[BEEF-vdW] Li2KI3 (#115), at 4 gigapascals: computed E_g^dir = 4.421 eV
[sX-LDA] YSc2InN4 (#65), +0.5% biaxial strain parallel to (001): computed E_g^dir = 1.606 eV, E(ε) − E(0) = 0.742 meV per atom, mean in-plane stress (negative in compression) = 2.291 GPa
[DD-r2SCANH] KCuO2 (#63): computed E_g^dir = 4.635 eV
[sX-LDA] Zn2HgAsI3 (#6), (010) plane strained biaxially by +2.4%, remaining dimensions unchanged: computed E_g^dir = 1.341 eV
[HSE06 hybrid DFT] HfPtSn2S8 (#12): computed E_g^dir = 1.690 eV
[optB88-vdW] MgZn2O3 (#156): computed E_g^dir = 1.458 eV; vs experiment: MgZn2O3 (alloy, P63mc): band gap = 3.99 eV (film, optical transmission)
[PBE0+SOC] ZnPbF6 (#148): computed E_g^dir = 4.973 eV
[AM05] CdGa2Se4 (#111), constrained to the MgGa2Se4 lattice: computed E_g^dir = 1.157 eV; vs experiment: unstrained CdGa2Se4 (I-4): smallest direct gap = 2.43 eV (direct, optical absorption)
[HSE06 hybrid DFT] Li2CaOTe (#123), constrained to the Li2CaOSe lattice: computed E_g^dir = 2.557 eV
[GW (G0W0@r2SCAN)] Zn2As2O7 (#12): computed E_g^dir = 5.021 eV
[r2SCAN meta-GGA] Cs2SiS3 (#12), -1.5% axial strain in the [010] direction: computed E_g^dir = 3.414 eV
[r2SCANh] ordered Rb0.5Na0.5ZnAs (#164): computed E_g^dir = 1.344 eV
[r2SCAN meta-GGA] HfThCl8 (#119), +1.5% biaxial strain parallel to (110): computed E_g^dir = 3.847 eV
[GW (G0W0@HSE06)] ordered CdS0.25Se0.75 (#6), -0.8% biaxial strain parallel to (001): computed E_g^dir = 1.764 eV
[HSE06 hybrid DFT] Ga2AlB2P5 (#8): computed E_g^dir = 1.149 eV
[DFT-LDA] In2GaAlP4 (P3m1): computed E_g^dir = 0.706 eV
[mBEEF] Rb5KO2Te (P4/mmm): computed E_g^dir = 0.419 eV
[r2SCAN meta-GGA] Cd3ZnSe2Te2 (R3m): computed E_g^dir = 0.695 eV
[HISS] In4Al4NAs7 (#160), at 2 gigapascals: computed E_g^dir = 0.367 eV
[HSE12s] InN (#216), -3% biaxial strain parallel to (110): computed E_g^dir = 0.715 eV, E(ε) − E(0) = 25.98 meV per atom, mean in-plane stress (negative in compression) = -8.688 GPa; vs experiment: unstrained InN (zincblende, F-43m): band gap = 0.61 eV (direct)
[r2SCAN meta-GGA] NaYSeTe (#24), -1.6% biaxial strain parallel to (001): computed E_g^dir = 2.901 eV
[TASK] zinc-blende Si0.5Ge0.5, under uniaxial strain of +3.6% in the [001] direction, other dimensions fixed: computed E_g^dir = 2.263 eV
[r2SCANh+SOC] Pb3CdS2Se2 (R3m), -1.5% uniaxial strain along [11-20]: computed E_g^dir = 0.780 eV, E(ε) − E(0) = 2.490 meV per atom, uniaxial stress σ (positive in tension) = -0.947 GPa
[TM] SrZrO3 (#74): computed E_g^dir = 3.807 eV
[HSE06 hybrid DFT] GeO2 (#33), -1% axial strain in the [100] direction: computed E_g^dir = 5.780 eV, E(ε) − E(0) = 0.220 meV per atom, uniaxial stress σ (positive in tension) = -0.434 GPa; vs experiment: unstrained GeO2 (rutile, P42/mnm): band gap = 4.68 eV
[HSE06 hybrid DFT] MgScAlS4 (#74): computed E_g^dir = 2.093 eV
[HSE12s] InBP2 (R3m): computed E_g^dir = 0.850 eV
[DFT-LDA] KHS (#11), -1.2% biaxial strain parallel to (001) (remark: doubtful: it relaxed to a cell whose proportions differ from the given one's by over 8%): computed E_g^dir = 3.265 eV
[HSE06 hybrid DFT] ordered Mg0.75Zn0.25Se (#38): computed E_g^dir = 3.185 eV
[mTASK] SnPt2S2Se4 (#5): computed E_g^dir = 1.423 eV
[r2SCAN+D3(BJ)] Li6YLuP4 (C2/m), on the lattice of Li6YLuAs4: computed E_g^dir = 0.662 eV
[LC-ωPBE+SOC] InGa4AlNAs5 (#8): computed E_g^dir = 4.138 eV